Simulation summary

PBE+D3(BJ) run on GeCrTe3 (space group R-3) finished: maximum spin magnetic moment on a single atom = 2.800 μB [expt.: ordered moment = 3 μB (layered van der Waals crystal, ferromagnetic, single crystal, for Cr, 10 K, magnetization)]
PBE run on TiVGeSi3 (space group C222) finished: DOS within ~0.4 eV of E_F = 0.370 states/eV per atom